Compound & Space group & Case & Method & Remark & Result & expt. \\
\hline
LiSbCr₄O₈ & Imm2 & - & SevenNet-0 (machine-learned potential) & doubtful & volume 12 Å³ per atom & - \\
Pd3Nb2Se8 & Pbam & +1% biaxial strain in the (001) plane & DFT-r2SCAN & doubtful & mean electron mass 0.57 electron masses & - \\
Se & Pm-3m & - & PBE+D3(BJ) & - & density of states within about 0.2 eV of the Fermi level 0.480 states/eV per atom; mean Fermi velocity 16.32 10⁵ m/s & - \\
hafnium zirconium nitride (Hf₃Zr₄N₇) & C2/m & - & PET-OMat-S (machine-learned potential) & - & energy of formation -1.8 eV per atom & - \\
Ba2Bi2Te5 & P-3m1 & - & r2SCAN+rVV10 & - & volume 39 Å³ per atom & - \\
hcp nickel & - & - & DFT (LDA) & - & volume 10 Å³ per atom & Ni (Fm-3m): volume 10.94 Å³/atom (diffraction) \\
Rb5PI2 & P4/mmm & - & PET-MAD-S 1.6 (machine-learned potential) & doubtful: it relaxed to a cell whose proportions differ from the given one's by over 8% & energy of formation -0.9 eV per atom & - \\
CaTiO3 & I4/mcm & on the lattice of SrTiO3 & B3LYP & - & calculated band gap 3.9 eV & unstrained CaTiO3 (Pnma): band gap 3.6 eV (approximate) \\
B1 calcium selenide & - & +2.4% [111] uniaxial strain & DFT-PBEsol & - & energy relative to the unstrained cell 3.087 meV/atom; uniaxial stress, positive in tension 1.704 GPa & - \\
BST50 (BaSrTi₂O₆) & Amm2 & +1.5% [010] uniaxial strain & PET-OMAD-S (machine-learned potential) & - & energy relative to the unstrained cell 1.845 meV/atom; uniaxial stress, positive in tension 3.230 GPa & - \\
niobium tungsten molybdenum sulfide (NbW₂MoS₈) & Pmm2 & (010) plane strained biaxially by +2%, remaining dimensions unchanged & PBE+D3(BJ) & - & density of states within about 0.4 eV of the Fermi level 0.223 states/eV per atom; energy relative to the unstrained cell 11.69 meV/atom; mean in-plane stress, positive in tension 5.183 GPa & - \\
In₂AsSb & P4mm & input structure in space group P4mm & TPSS & doubtful & density of states within about 0.4 eV of the Fermi level 0.369 states/eV per atom & - \\
BiSbSe2Te & R3m & -1% uniaxial strain along [1-100] & PBE+D3(BJ) & - & energy relative to the unstrained cell 0.546 meV/atom; uniaxial stress, positive in tension -0.599 GPa & - \\
trigonal Te & P3221 & - & revPBE & doubtful: the differences between the cells may be largely numerical noise or rounding; without LO-TO splitting & top optical phonon 137 cm⁻¹ & highest zone-centre phonon 141 cm⁻¹ (Raman at room temperature) \\
willemite-II silicon nitride & - & +1.5% [001] uniaxial strain & PET-OMAD-S (machine-learned potential) & - & energy relative to the unstrained cell 1.468 meV/atom; uniaxial stress, positive in tension 3.324 GPa & - \\
intermetallic Gd₂Cr₃Co₁₄ & R3̄m & - & PBE+U & - & largest spin moment on one atom 6.990 μB & - \\
strontium zirconium hafnium oxide (Sr₂ZrHfO₆) & P4/mmm & - & revPBE & - & mean electron mass 0.51 electron masses & - \\
HfRhGe & P-62m & at 2 GPa & LAK & - & volume 17 Å³ per atom & - \\
MoWS₃O & Imma & - & DFT-PBEsol & doubtful: the cells may differ in a second way, such as a distortion that only some of them made, so their differences needn't come from the stated change & energy relative to the Amm2 order 66.46 meV/atom & - \\
barium lead titanium oxide (BaPbTi₂O₆) & Fm3̄m & - & GLLB-SC & - & calculated smallest direct gap 3.631 eV & - \\
intermetallic Mo₂Ir & Fm3̄m & - & WC & - & density of states within about 0.2 eV of the Fermi level 0.989 states/eV per atom; mean Fermi velocity 3.766 10⁵ m/s & - \\
Zr₄C₃N & Pm3̄m & - & DFT-r2SCAN & - & density of states within about 0.2 eV of the Fermi level 0.186 states/eV per atom & - \\
Be3La2P4 & P-6m2 & -0.75% biaxial strain in the (0001) plane & PBE+D3 & - & volume 22 Å³ per atom & - \\
cobalt platinum fluoride (CoPtF₄) & Cmmm & - & DFT-PBE & doubtful: the run may have ended in a false, metastable or unconverged electronic or spin state & net moment 0.2 μB per atom & - \\
scandium aluminate (ScAlO₃) & C2/m & - & SevenNet-0+D3(BJ) (machine-learned potential) & - & energy of formation -3.4 eV per atom & - \\
Ti₇C₃N₄ & I4mm & at 4.5 gigapascals & DFT-PBEsol & - & density of states within about 0.4 eV of the Fermi level 0.311 states/eV per atom & - \\
double perovskite strontium aluminum tantalate & Fm3̄m & - & DFT-PBEsol & doubtful: it includes the strain energy of another functional's geometry & energy of formation -3.1 eV per atom & - \\
zinc-blende cadmium telluride & - & - & MACE-MPA-0+D3(BJ) (machine-learned potential) & - & volume 35 Å³ per atom & volume 34.01 Å³/atom (diffraction) \\
Ga₈Te₂Se₅S & P3m1 & - & HSE06@PBE & - & calculated band gap 1.0 eV & - \\
intermetallic Be₅Pt & F4̄3m & - & DFT-PBE & - & volume 9 Å³ per atom & - \\
cubic Rb2SiF6 & Fm-3m & +1% uniaxial strain along [001] & DFT-PBE & - & mean electron mass 0.55 electron masses & - \\
SnHf₂GeO₈ & Cmmm & (010) plane strained biaxially by +1.5%, remaining dimensions unchanged & PBE0@PBE & - & calculated smallest direct gap 4.259 eV & - \\